When MgAl2Se4 in Fd-3m is calculated with DFT (PBEsol), the c44 is 43.80 GPa, the isotropic Poisson ratio (VRH) is 0.321, the isotropic aggregate VP is 4.967 km s⁻¹, the aggregate shear-wave velocity VS is 2.549 km s⁻¹ and the elastic Debye temperature θD is 302.9 K.

When trigonal Si7 Sn1 in P3m1 is calculated with PET-OMAD-S (machine-learned potential), the c44 is 31.60 GPa, the isotropic Poisson ratio (VRH) is 0.284, the theoretical Vickers hardness (Hv, empirical model) is 6.055 GPa, the isotropic aggregate VP is 6.618 km s⁻¹, the aggregate shear-wave velocity VS is 3.636 km s⁻¹ and the elastic Debye temperature θD is 433.4 K.

We ran DFT (PBEsol) on cubic Al1 Li2 Pt1 in F4̄3m and found that its c44 is 66.18 GPa, its isotropic Poisson ratio (VRH) is 0.305, its isotropic aggregate VP is 4.486 km s⁻¹, its aggregate shear-wave velocity VS is 2.375 km s⁻¹ and its elastic Debye temperature θD is 332.4 K.

When tetragonal P1 S4 Y1 in I4̄ is calculated with PET-OMat-S+D3(BJ) (machine-learned potential), the c44 is 19.07 GPa, the isotropic Poisson ratio (VRH) is 0.261, the isotropic aggregate VP is 4.088 km s⁻¹, the aggregate shear-wave velocity VS is 2.324 km s⁻¹ and the elastic Debye temperature θD is 273.4 K.

We ran PET-OMAD-S (machine-learned potential) on tetragonal Cs2 Hg1 O2 in I4/mmm and found that its c44 is 8.48 GPa, its isotropic Poisson ratio (VRH) is 0.319, its isotropic aggregate VP is 2.477 km s⁻¹, its aggregate shear-wave velocity VS is 1.277 km s⁻¹ and its elastic Debye temperature θD is 141.2 K.

When tetragonal Ta1 Ti1 W2 in P4mm is calculated with EAM (force field), the c44 is 122.1 GPa, the isotropic Poisson ratio (VRH) is 0.300, the isotropic aggregate VP is 4.815 km s⁻¹, the aggregate shear-wave velocity VS is 2.571 km s⁻¹ and the elastic Debye temperature θD is 334.8 K.

We ran PET-OMAD-S (machine-learned potential) on tetragonal H8 Hf1 Ti3 in I4/mmm (remark: doubtful: it relaxed to a cell whose proportions differ from the given one's by over 8%) and found that its c44 is 30.26 GPa, its highest Γ-point phonon frequency of the simulation cell is 1478 1/cm, its E_mix (ref. TiH₂ and HfH₂, both I4/mmm) is 3.515 meV/atom and its isotropic Poisson ratio (VRH) is 0.443.

We ran DFT (PBE) on Al2NP in P3m1 and found that its c44 is 52.06 GPa, its isotropic Poisson ratio (VRH) is 0.278, its theoretical Vickers hardness (Hv, empirical model) is 8.759 GPa, its isotropic aggregate VP is 8.367 km s⁻¹, its aggregate shear-wave velocity VS is 4.642 km s⁻¹ and its elastic Debye temperature θD is 620.6 K.

In the lab, unstrained C1 Nb1 (Fm-3m) shows a Debye temperature of 742 K (from elastic constants, per gram-atom of alloy). In the lab, unstrained C1 Nb1 (fcc, Fm-3m) shows a Poisson's ratio of 0.21. We ran PET-MAD-S 1.6 (machine-learned potential) on hexagonal C1 Nb1 in P6₃/mmc (in the unit cell of NbN) and found that its c44 is 198.6 GPa, its isotropic Poisson ratio (VRH) is 0.205, its isotropic aggregate VP is 8.814 km s⁻¹, its aggregate shear-wave velocity VS is 5.366 km s⁻¹ and its elastic Debye temperature θD is 800.4 K.

Experiment gives Ag (Fm-3m) a Poisson's ratio of 0.367 (293 K, isotropic aggregate). Experiment gives Ag (Fm-3m) at ambient pressure a longitudinal speed of sound of 3.65 km/s (polycrystal, 295 K), a transverse speed of sound of 1.59 km/s (293 K, isotropic solid) and a Debye temperature of 216 K (from elastic constants, from sound velocities). Experiment gives Ag (fcc, Fm-3m) at ambient pressure a C44 of 46.1 GPa (298 K). We ran DFT (PBEsol) on Ag (at a pressure of 9 GPa) and found that its c44 is 74.38 GPa, its isotropic Poisson ratio (VRH) is 0.372, its isotropic aggregate VP is 4.517 km s⁻¹, its aggregate shear-wave velocity VS is 2.040 km s⁻¹ and its elastic Debye temperature θD is 273.8 K.

When tetragonal Ge1 Ru2 Si1 in P4/mmm is calculated with PET-OMat-S (machine-learned potential), the c44 is 69.02 GPa, the isotropic Poisson ratio (VRH) is 0.315, the isotropic aggregate VP is 6.113 km s⁻¹, the aggregate shear-wave velocity VS is 3.174 km s⁻¹ and the elastic Debye temperature θD is 446.5 K.

When tetragonal Hf2 N4 Ta1 Zr1 in I4̄m2 is calculated with SevenNet-l3i5 (machine-learned potential), the c44 is 68.45 GPa, the isotropic Poisson ratio (VRH) is 0.342, the isotropic aggregate VP is 5.780 km s⁻¹, the aggregate shear-wave velocity VS is 2.829 km s⁻¹ and the elastic Debye temperature θD is 418.2 K.